Calculated properties

With r2SCAN, we obtain for CuLi5S3 (P3m1) an atomic volume of 14.9 Å³/atom.
With HSE06, we obtain for wurtzite LiF (P63mc) an atomic volume of 10.0 Å³/atom. In the lab, LiF (Fm-3m) shows a volume of 8.17 Å³/atom (diffraction).
Calculations on KBa2LaS4 (Cmmm) with r²SCAN+rVV10 yield a ρ_calc of 3.91 g/cc, a formation energy with respect to competing phases of 7 meV per atom and a crystal binding energy relative to isolated atoms of 5.06 eV atom⁻¹.
Calculations on Ga3Ta5Ti2C4 (Pmma) with PBEsol yield a ρ_calc of 11.17 g/cc and a density of states at the Fermi energy of 0.38 per eV per atom.
With r²SCANh, we obtain for SnCdLu2O6 (Cm) a net magnetization of 0.00 μB per atom.
With r²SCAN+rVV10, we obtain for CoNiPS3 (Pmn21) a largest atom-resolved magnetic moment of 1.23 μB, a saturation magnetisation μ_0M_s of 0.00 T and an energy change from FM to the most stable non-FM ordering of -37 meV per magnetic atom.
With r2SCAN, we obtain for EuCa4O5 (P4/nmm) an enthalpy of formation of -3.16 eV atom⁻¹.
With r2SCAN, we obtain for In4IrSr (Pmma) a ρ_calc of 8.44 g/cc, a formation energy with respect to competing phases of -23 meV per atom, a crystal binding energy relative to isolated atoms of 3.57 eV atom⁻¹ and a density of states at the Fermi energy of 0.23 per eV per atom.